DFT results

1. cubic CuAlCr4S8 (F-43m, cubic), +0.5% biaxial strain in the (111) plane: PBE maximum atom-resolved spin moment 2.904 μ_B, energy relative to the unstrained structure 0.378 meV atom⁻¹, avg. in-plane stress (+ = tension) 0.845 GPa; vs experimental value: unstrained CuAlCr4S8 (F-43m): ordered moment 2.2 μB (for Cr, 2 K, powder neutron diffraction)